{"compound": "orthorhombic Cd2Zn2SnGeO8", "space_group": "Pmm2", "method": "DFT (PBEsol)", "energy of formation [eV/atom]": -1.47}
{"compound": "MoPBr", "space_group": "P63mc", "system": "sheet, 1 layer", "method": "PBE+D3(BJ)", "energy of formation [eV/atom]": -0.13}
{"compound": "beta-Sn3N4", "method": "DFT (PBEsol)", "energy of formation [eV/atom]": 0.19}
{"compound": "rock-salt LuBi", "space_group": "Fm-3m", "method": "WC", "remark": "doubtful: it includes the strain energy of another functional's geometry", "energy of formation [eV/atom]": -0.76}
{"compound": "trigonal Ga2Al2Sb3P", "space_group": "P3m1", "method": "DFT (PBEsol)", "energy of formation [eV/atom]": -0.15}
{"compound": "orthorhombic Ag3Cu2AuIn2 intermetallic", "space_group": "Pmm2", "method": "r²SCAN+rVV10", "remark": "doubtful: it includes the strain energy of another functional's geometry", "energy of formation [eV/atom]": 0.10}
{"compound": "cubic Li2AgPb intermetallic", "space_group": "F-43m", "method": "DFT (LDA)", "remark": "doubtful: it includes the strain energy of another functional's geometry", "energy of formation [eV/atom]": -0.33}
{"compound": "HfTaTi2O8", "space_group": "C2/m", "method": "LAK", "remark": "doubtful: it includes the strain energy of another functional's geometry", "energy of formation [eV/atom]": -3.44}
{"compound": "monoclinic Ag2Ni3Sn2 intermetallic", "space_group": "C2/m", "method": "DFT (PBEsol)", "energy of formation [eV/atom]": 0.04}
{"compound": "cubic RuRh3 intermetallic", "space_group": "Pm-3m", "method": "DFT (PBEsol)", "energy of formation [eV/atom]": 0.04}
{"compound": "tetragonal calcium zinc cadmium oxide (Ca2ZnCdO4)", "space_group": "P-42m", "method": "DFT (PBE)", "energy of formation [eV/atom]": -1.97}
{"compound": "tetragonal lead zirconium titanium oxide (Pb2ZrTiO6)", "space_group": "I4mm", "method": "DFT (PBEsol)", "energy of formation [eV/atom]": -2.49}
{"compound": "rhombohedral MgZnHg6SeSTe6", "space_group": "R3m", "method": "DFT (PBEsol)", "energy of formation [eV/atom]": -0.26}
{"compound": "B3PN2", "space_group": "Cmc21", "method": "r²SCAN+D4", "energy of formation [eV/atom]": -0.64}
{"compound": "V2AlC MAX phase", "space_group": "P6_3/mmc", "method": "PET-OMAD-S (machine-learned potential)", "energy of formation [eV/atom]": -0.58, "experiment": "formation enthalpy -188.3 kJ/mol (298 K, from measured equilibrium temperature)"}
{"compound": "monoclinic Cs4BiNbBr3Cl9", "space_group": "Cm", "method": "MACE-MPA-0 (machine-learned potential)", "remark": "doubtful: it relaxed to a cell whose proportions differ from the given one's by over 8%", "energy of formation [eV/atom]": -1.65}
{"compound": "rhombohedral ordered PbSe0.5Te0.5", "space_group": "R-3m", "method": "PET-MAD-S 1.6 (machine-learned potential)", "energy of formation [eV/atom]": -0.60}
{"compound": "rhombohedral SrCu2Ga intermetallic", "space_group": "R-3m", "method": "DFT (PBEsol)", "energy of formation [eV/atom]": -0.25}
{"compound": "trigonal chromium iron nitride (CrFeN2)", "space_group": "P3m1", "method": "SevenNet-0 (machine-learned potential)", "remark": "doubtful: it relaxed to a cell whose proportions differ from the given one's by over 8%", "energy of formation [eV/atom]": -0.30}
{"compound": "tetragonal hafnium tin oxide (HfSnO4)", "space_group": "P-42_1m", "method": "SevenNet-l3i5 (machine-learned potential)", "energy of formation [eV/atom]": -2.56}
{"compound": "monoclinic ordered W0.5Mo0.5O3", "space_group": "Pm", "method": "DFT (r2SCAN)", "remark": "doubtful: it includes the strain energy of another functional's geometry", "energy of formation [eV/atom]": -2.14}
{"compound": "rhombohedral BiSbSeTe2", "space_group": "R3m", "method": "PBEsol+D3(BJ)", "remark": "doubtful: it includes the strain energy of another functional's geometry", "energy of formation [eV/atom]": -0.21}
{"compound": "monoclinic scandium gallium aluminum nitride (Sc3Ga2AlN6)", "space_group": "Cm", "method": "DFT (PBEsol)", "energy of formation [eV/atom]": -1.29}
{"compound": "sinoite (Si2N2O)", "method": "PBE+D3", "remark": "doubtful: it includes the strain energy of another functional's geometry", "energy of formation [eV/atom]": -1.60, "experiment": "formation enthalpy -887.5 kJ/mol (sinoite, 298.15 K)"}